First-principles data

Ba3PCl3 in Pm-3m; BEEF-vdW; formation energy: -2.20 eV/atom
MgCd2Zn2O5 in R3m, -2% biaxial strain in the (10-10) plane; GGA-PBEsol; volume: 13.2 Å³/atom
NbVMo4 in Cmmm; r2SCAN meta-GGA; resistivity at 300 K: 5.5 μΩ cm
RhCuAg4 in Pmmm; HSE06 hybrid DFT (remark: without LO-TO splitting); highest zone-center phonon: 183 cm-1
Ag3Al2GaSe6 in P31m; HSE06 hybrid DFT; calculated band gap: 1.41 eV
Mn2AuC in C2/m; HSE06 hybrid DFT; magnetic moment: 1.72 μB/atom
BaSrPt2O6 in Amm2; MACE-MPA-0 (machine-learned potential); lowest optical phonon at the zone centre (negative if imaginary): 71.63 cm⁻¹
Ga5N2As2Sb in R3m, +1% biaxial strain in the (0001) plane; GGA-PBEsol (remark: doubtful: differences from other cells or methods may come from unequal k-meshes, smearings or other settings); lowest optical phonon at the zone centre (negative if imaginary): 35.08 cm⁻¹
InGa5N4As2 in P1; r2SCAN meta-GGA; volume: 15.2 Å³/atom
MgSF in C2/m; vdW-DF-cx; lowest optical phonon at the zone centre (negative if imaginary): 109.8 cm⁻¹
Mo2C in P-3m1; SevenNet-l3i5 (machine-learned potential) (remark: without LO-TO splitting); highest zone-center phonon: 562 cm-1
PtGe in P213; MACE-MPA-0 (machine-learned potential); lowest optical phonon at the zone centre (negative if imaginary): 31.20 cm⁻¹
PbCO2Cl in C2/m, -1% biaxial strain in the (010) plane; r2SCAN meta-GGA; lowest optical phonon at the zone centre (negative if imaginary): 35.60 cm⁻¹; mean electronic relative permittivity: 4.279; long-wavelength refractive index (mean over directions): 2.069
SrLaFe in Cmcm; HSE06 hybrid DFT (remark: doubtful: it relaxed to a cell whose proportions differ from the given one's by over 8%); magnetic moment: 0.53 μB/atom
dolomite CaMgC2O6; LDA+U; volume: 10.2 Å³/atom [measured: volume 10.65 Å³/atom (diffraction)]
MnNi5 in P4/mmm; GGA-PBEsol (remark: not the ground state); transverse speed of sound in a polycrystal: 3.513 km/s; elastic Debye temperature: 533.5 K
Pd2AlGa in P4/mmm; r2SCAN meta-GGA; lowest optical phonon at the zone centre (negative if imaginary): 85.99 cm⁻¹
CaY3Pt4Zn2 in C2; PET-OMAD-S (machine-learned potential) (remark: without LO-TO splitting); highest zone-center phonon: 230 cm-1
LiScPb2O6 in R3; GGA-PBEsol (remark: without LO-TO splitting); highest zone-center phonon: 570 cm-1
TiWB2 in Amm2; OFR2; density of states within about 0.2 eV of the Fermi level: 0.205 states/eV per atom; mean Fermi velocity: 4.639 10⁵ m/s
CsKZrF6 in P312; r2SCAN meta-GGA; bulk modulus: 16 GPa
cubic Mn3Ga in Fm-3m; DFT-LDA; magnetic moment: 0.01 μB/atom [measured: Mn3Ga (cubic D0_3, Fm-3m): saturation moment per atom 0.133 μB (film, 300 K, on V-buffered MgO, possible atomic disorder)]
alpha-quartz SiO2 in P3221, +2.25% shear strain between [1-100] and [0001]; r2SCAN+D3(BJ); calculated smallest direct gap: 6.939 eV [measured: unstrained SiO2 (P42/mnm): optical gap 8.75 eV (single crystal, 290 K, optical absorption threshold)]
MgZn3S2Se2 in Amm2; r2SCAN+rVV10; formation energy: -1.07 eV/atom